With DFT (LDA), we obtain for PtS2Se4Zr2 (space group #156) (remark: doubtful: the gap is so narrow that the bands may be crossed or inverted) a theoretical lowest direct bandgap of 0.726 eV.

Calculations on C2Cl4N3P (space group #63) with M06-2X yield a theoretical lowest direct bandgap of 7.581 eV.

Calculations on ordered ScTa0.5Nb0.5O4 (space group #30) (under 4 GPa pressure) with DFT (PBEsol) yield a theoretical lowest direct bandgap of 3.138 eV.

With hybrid DFT (HSE06), we obtain for BeKP (space group #194) a theoretical lowest direct bandgap of 2.017 eV.

Calculations on C2H8ClNOSn (space group #2) with DFT (LDA) yield a theoretical lowest direct bandgap of 3.450 eV.

With GW (G₀W₀@r2SCAN), we obtain for K2ZrTiO6 (space group Cm) a theoretical lowest direct bandgap of 4.640 eV.

Calculations on ScHI2 (space group R3m) with HSE03 yield a theoretical lowest direct bandgap of 3.128 eV and a reciprocal of the direction-averaged inverse hole effective mass of 0.942 m₀.

When ZrO2 (monoclinic, P21/c) is measured, the smallest direct gap is 5.3 eV (electron energy loss spectroscopy). With N12, we obtain for cubic ZrO2 (space group Fm-3m) a theoretical lowest direct bandgap of 3.910 eV.

With TM, we obtain for AsGaNa (space group #12) a theoretical lowest direct bandgap of 0.571 eV.

With LC-ωPBE, we obtain for ordered Ba0.25Ca0.75GeO3 (space group #6) a theoretical lowest direct bandgap of 8.621 eV.

Experimentally, In4Te3 (Pnnm) has a band gap of 0.48 eV (In4Se3 type, orthorhombic, direct). With M06-SX, we obtain for tetraindium tritelluride (In4Te3) (space group #58) a theoretical lowest direct bandgap of 0.695 eV.

With evGW@r2SCAN, we obtain for Rh2ScTe2Y (space group #115) a theoretical lowest direct bandgap of 0.595 eV.

Calculations on orthorhombic zinc silicon nitride (space group #33) with DD-RSH-CAM yield a theoretical lowest direct bandgap of 5.888 eV and a median energy of optical excitations of 11.41 eV.

Calculations on C5H8F4N2O (space group #15) (under 1.5 GPa pressure) with HSE06+D3(BJ) yield a theoretical lowest direct bandgap of 6.410 eV.

Calculations on Sr2CuO2I (space group R-3m) (-0.8% biaxial strain in the (0001) plane) with GW (G₀W₀@r2SCAN) yield a theoretical lowest direct bandgap of 3.779 eV.

Experimentally, NbO4Sb (Pna21) has a band gap of 3.1 eV (powder). With hybrid DFT (HSE06), we obtain for NbO4Sb (space group #36) a theoretical lowest direct bandgap of 3.594 eV.

Experiment gives CaAl2S4 (Fddd) an optical gap of 4.83 eV (at 13 K, by optical absorption, on a single crystal). Calculations on CaAl2S4 (space group I422) (+1.6% uniaxial strain along [100]) with GW (G₀W₀@r2SCAN) yield a theoretical lowest direct bandgap of 5.623 eV.

With DFT (PBEsol), we obtain for CIn2S (space group #122) ([110] axis strained uniaxially by +1.5%) a theoretical lowest direct bandgap of 0.583 eV.

With optB88-vdW, we obtain for 2H delafossite CuO2Y (-1.2% biaxial strain parallel to (10-10)) a theoretical lowest direct bandgap of 2.888 eV.

Calculations on AsGa6N2P3 (space group #156) (+4.5% shear deformation between [1-100] and [0001]) with MN15 yield a theoretical lowest direct bandgap of 1.316 eV.

Calculations on AuSTeY (space group #166) with optB88-vdW (remark: doubtful: the gap is so narrow that the bands may be crossed or inverted) yield a theoretical lowest direct bandgap of 0.042 eV.

With hybrid DFT (HSE06), we obtain for KO2Cl (space group Cmcm) a theoretical lowest direct bandgap of 4.843 eV.

With HSE03, we obtain for C11H7AuIN (space group #2) (under 8 GPa pressure) a theoretical lowest direct bandgap of 2.568 eV.

As measured, unstrained ZnS (cubic, F-43m) has a band gap of 3.68 eV (298 K). Calculations on 15R-ZnS (space group R3m) (+1.5% uniaxial strain along [0001]) with LAK yield a theoretical lowest direct bandgap of 3.059 eV.